Computed values

Zn2(BO3)(OH) (P21)
functional: DD-RSH-CAM
theoretical fundamental gap at the DD-RSH-CAM level: 7.60 eV
observed: band gap = 5.33 eV (powder, 295 K, diffuse reflectance)

HgCd2Se2S (Cmc21, orthorhombic)
functional: DD-RSH-CAM
theoretical fundamental gap at the DD-RSH-CAM level: 1.59 eV

K4P2O7 (P63/mmc)
functional: DD-RSH-CAM
theoretical fundamental gap at the DD-RSH-CAM level: 8.55 eV

In2SiS3 (P-1, triclinic)
functional: DD-RSH-CAM
theoretical fundamental gap at the DD-RSH-CAM level: 2.02 eV

GeSiSe3 (P21/c, monoclinic)
functional: DD-RSH-CAM
theoretical fundamental gap at the DD-RSH-CAM level: 2.36 eV

Zn2AlO2N (Cmc21, orthorhombic)
functional: DD-RSH-CAM
theoretical fundamental gap at the DD-RSH-CAM level: 4.38 eV

BaGa4O7 (C2/c, monoclinic)
functional: DD-RSH-CAM
theoretical fundamental gap at the DD-RSH-CAM level: 6.33 eV

BeCdGe2P4 (I-4, tetragonal)
functional: DD-RSH-CAM
theoretical fundamental gap at the DD-RSH-CAM level: 1.75 eV

Ag2CdSnSeS3 (Cm, monoclinic)
functional: DD-RSH-CAM
theoretical fundamental gap at the DD-RSH-CAM level: 1.49 eV

Ba3SeO6 (R-3, rhombohedral)
functional: DD-RSH-CAM
theoretical fundamental gap at the DD-RSH-CAM level: 6.49 eV

BeZnSi2P4 (I-4, tetragonal)
functional: DD-RSH-CAM
theoretical fundamental gap at the DD-RSH-CAM level: 2.01 eV

Ga7BN8 (Cm, monoclinic)
functional: DD-RSH-CAM
theoretical fundamental gap at the DD-RSH-CAM level: 3.86 eV